Simulation summary

formula  symmetry  system  method  remark  cell volume per atom [Å³/atom]  observed
SrFe₂Sb₂  P3̄m1, trigonal  -  HSE06  doubtful: it relaxed to a cell whose proportions differ from the given one's by over 8%  26.4  -
D022-Mn₃Ga  -  -  LDA  -  11.3  -
TaInS₂  P6̄m2, hexagonal  -  PBEsol  -  20.3  -
ordered MgHfAs₀.₅P₁.₅  Pm, monoclinic  external pressure of 6 GPa  r2SCAN  -  18.1  -
CaScLi₂Ga₂  P3̄m1, trigonal  -  r2SCAN  -  20.7  -
ordered In₀.₅Ga₀.₅As₀.₂₅Sb₀.₇₅  Pmm2, orthorhombic  (100) plane strained biaxially by +2%  SevenNet-0 (machine-learned potential)  -  32.1  -
Sn2SSeTe2  P3m1  -2% biaxial strain in the (0001) plane  r²SCAN+D3(BJ)  -  27.5  -
ErMnNi₄  F4̄3m, cubic  -  PET-OMat-S (machine-learned potential)  -  13.5  -
Zn2Ga3AlO8  R-3m  -1.5% biaxial strain in the (0001) plane  r2SCAN  -  9.9  -
Sc₂IrNi  Cmmm, orthorhombic  -  TM  -  16.0  -
Li2ZnBr4  P-42m  -  PET-OMAD-S+D3(BJ) (machine-learned potential)  -  24.7  Li2ZnBr4 (Pnma): volume 24.79 Å³/atom (diffraction)
LaFe₂C₂  I4/mmm, tetragonal  -  MACE-MPA-0 (machine-learned potential)  -  12.4  -
ordered MgS₀.₄Se₀.₂Te₀.₄  R3m, rhombohedral  -  PBEsol  -  27.3  -
ZrWSe₂Te₂  P2/m, monoclinic  -  rVV10  -  25.9  -
RuGe₂  C2/m, monoclinic  -0.5% [100] uniaxial strain  PBEsol  -  15.3  -
Ba2Fe2Rh2BiAs3  C2  -  MACE-MPA-0 (machine-learned potential)  doubtful: it relaxed to a cell whose proportions differ from the given one's by over 8%  22.5  -